Calculations on monoclinic Ba₂SiO₂S₂ (P2₁/m) with DFT-r2SCAN (remark: without LO-TO splitting) yield a highest zone-center phonon frequency of 910 cm-1.
With DFT-r2SCAN, we obtain for orthorhombic BaAl₂O₄ (P2₁2₁2₁) (remark: without LO-TO splitting) a highest zone-center phonon frequency of 942 cm-1.
Calculations on monoclinic Sc₄TiO₄Se₄ (C2/m) with DFT-r2SCAN (remark: has imaginary modes; without LO-TO splitting) yield a highest zone-center phonon frequency of 618 cm-1.
With r²SCAN+rVV10, we obtain for triclinic CsMnS₃ (P-1) (remark: without LO-TO splitting) a highest zone-center phonon frequency of 457 cm-1.
With r²SCAN+rVV10, we obtain for trigonal MgSnTe₂ (P3m1) (remark: without LO-TO splitting) a highest zone-center phonon frequency of 247 cm-1.
Calculations on CoAl2O4 (Fd-3m) with r²SCAN+U (remark: without LO-TO splitting) yield a highest zone-center phonon frequency of 785 cm-1. Measurements on CoAl2O4 (Fd-3m) find a highest zone-centre phonon of 755 cm⁻¹ (single crystal, Raman).
With DFT-r2SCAN, we obtain for Ta5N6 (P63/mcm) (remark: without LO-TO splitting) a highest zone-center phonon frequency of 684 cm-1.
Calculations on Sr3LaP3 (P213) with r²SCAN+rVV10 (remark: without LO-TO splitting) yield a highest zone-center phonon frequency of 273 cm-1.